{"formula": "titanium tungsten oxide (TiWO5)", "sg": "Pmc21, orthorhombic", "xc": "SevenNet-0 (machine-learned potential)", "remark": "without LO-TO splitting", "highest phonon wavenumber at q = 0 (without LO–TO splitting) [cm^-1]": 978}
{"formula": "hafnium zirconium oxide (HfZrO4)", "sg": "Pmmn, orthorhombic", "case": "(001) in-plane biaxial strain of +2%", "xc": "PBEsol", "remark": "without LO-TO splitting", "highest phonon wavenumber at q = 0 (without LO–TO splitting) [cm^-1]": 641}
{"formula": "Hf1 S3 Se3 W2", "case": "two-dimensional (2D) nanosheet, both in-plane lattice constants changed by +1%", "xc": "PBEsol", "remark": "without LO-TO splitting", "highest phonon wavenumber at q = 0 (without LO–TO splitting) [cm^-1]": 401}
{"formula": "rutile SnO2", "sg": "P42/mnm", "case": "+2% uniaxial strain along [001], other dimensions held", "xc": "LDA", "remark": "without LO-TO splitting", "highest phonon wavenumber at q = 0 (without LO–TO splitting) [cm^-1]": 720, "measured": "unstrained SnO2 (rutile (cassiterite), P42/mnm): highest zone-centre phonon 773 cm⁻¹ (Raman)"}
{"formula": "sodium zinc phosphide (NaZnP)", "sg": "P63mc, hexagonal", "xc": "BLYP", "remark": "without LO-TO splitting", "highest phonon wavenumber at q = 0 (without LO–TO splitting) [cm^-1]": 296}
{"formula": "strontium aluminum iron oxide (Sr2AlFeO6)", "sg": "P4/mmm, tetragonal", "xc": "PET-OMat-S (machine-learned potential)", "remark": "without LO-TO splitting", "highest phonon wavenumber at q = 0 (without LO–TO splitting) [cm^-1]": 564}
{"formula": "O8 Sb2 Zn3", "sg": "C2/c, monoclinic", "xc": "MACE-MPA-0 (machine-learned potential)", "remark": "without LO-TO splitting", "highest phonon wavenumber at q = 0 (without LO–TO splitting) [cm^-1]": 745}
{"formula": "B1 MgS", "case": "at 2.5 GPa", "xc": "PBEsol", "remark": "without LO-TO splitting", "highest phonon wavenumber at q = 0 (without LO–TO splitting) [cm^-1]": 280, "measured": "MgS (Fm-3m) at ambient pressure: highest zone-centre phonon 240 cm⁻¹ (infrared spectroscopy)"}
{"formula": "HfSnGe2O8", "sg": "Cm", "xc": "MACE-MPA-0 (machine-learned potential)", "remark": "without LO-TO splitting", "highest phonon wavenumber at q = 0 (without LO–TO splitting) [cm^-1]": 734}
{"formula": "copper selenide (CuSe)", "case": "two-dimensional (2D) nanosheet, in the unit cell of FeSe", "xc": "LDA", "remark": "without LO-TO splitting", "highest phonon wavenumber at q = 0 (without LO–TO splitting) [cm^-1]": 235}
{"formula": "TiMo intermetallic", "sg": "Cmmm, orthorhombic", "xc": "optB88-vdW", "remark": "without LO-TO splitting", "highest phonon wavenumber at q = 0 (without LO–TO splitting) [cm^-1]": 226}
{"formula": "Al1 As1 B1 N1", "sg": "P-6m2, hexagonal", "xc": "PBE+D3(BJ)", "remark": "without LO-TO splitting", "highest phonon wavenumber at q = 0 (without LO–TO splitting) [cm^-1]": 947}
{"formula": "L10 TiGa", "xc": "SevenNet-0 (machine-learned potential)", "remark": "without LO-TO splitting", "highest phonon wavenumber at q = 0 (without LO–TO splitting) [cm^-1]": 205}
{"formula": "cadmium iodide (CdI2)", "case": "two-dimensional (2D) nanosheet, both in-plane lattice constants changed by +1.5%", "xc": "PBEsol", "remark": "without LO-TO splitting", "highest phonon wavenumber at q = 0 (without LO–TO splitting) [cm^-1]": 141}
{"formula": "Mo2 S5 Se3 W2", "sg": "P3m1, trigonal", "xc": "r2SCAN+D3(BJ)", "remark": "without LO-TO splitting", "highest phonon wavenumber at q = 0 (without LO–TO splitting) [cm^-1]": 450}
{"formula": "Ge2 Si1", "sg": "I-4m2, tetragonal", "case": "+2% equibiaxial strain in (110), other strain components zero", "xc": "GFN1-xTB (tight binding)", "remark": "without LO-TO splitting", "highest phonon wavenumber at q = 0 (without LO–TO splitting) [cm^-1]": 300}
{"formula": "Hf1 S1 Te1", "case": "two-dimensional (2D) nanosheet", "xc": "PBEsol", "remark": "without LO-TO splitting", "highest phonon wavenumber at q = 0 (without LO–TO splitting) [cm^-1]": 295}
{"formula": "gallium aluminum phosphide (Ga2AlP3)", "sg": "P3m1, trigonal", "case": "+2.4% equibiaxial strain in (0001), other strain components zero", "xc": "GFN1-xTB (tight binding)", "remark": "without LO-TO splitting", "highest phonon wavenumber at q = 0 (without LO–TO splitting) [cm^-1]": 385}
{"formula": "luzonite-type InGa3As4", "xc": "r2SCAN+D4", "remark": "without LO-TO splitting", "highest phonon wavenumber at q = 0 (without LO–TO splitting) [cm^-1]": 255}
{"formula": "Ca3 Ge1 O1", "sg": "Pm-3m, cubic", "case": "in the unit cell of Ca3PbO", "xc": "MACE-MPA-0 (machine-learned potential)", "remark": "without LO-TO splitting", "highest phonon wavenumber at q = 0 (without LO–TO splitting) [cm^-1]": 270}
{"formula": "rock-salt LaP", "sg": "Fm-3m", "case": "on the lattice of LaSe", "xc": "PBE+D3", "remark": "without LO-TO splitting", "highest phonon wavenumber at q = 0 (without LO–TO splitting) [cm^-1]": 165}
{"formula": "Cd1 Pb2 Se1 Te2", "sg": "I4mm, tetragonal", "xc": "PET-MAD-S 1.6 (machine-learned potential)", "remark": "without LO-TO splitting", "highest phonon wavenumber at q = 0 (without LO–TO splitting) [cm^-1]": 126}
{"formula": "calcium ruthenium hafnium oxide (CaRu2HfO6)", "sg": "R32, rhombohedral", "xc": "SevenNet-l3i5 (machine-learned potential)", "remark": "without LO-TO splitting", "highest phonon wavenumber at q = 0 (without LO–TO splitting) [cm^-1]": 605}
{"formula": "PtAu", "sg": "P-6m2", "case": "+1.5% biaxial strain in the (0001) plane", "xc": "EAM (force field)", "remark": "without LO-TO splitting", "highest phonon wavenumber at q = 0 (without LO–TO splitting) [cm^-1]": 142}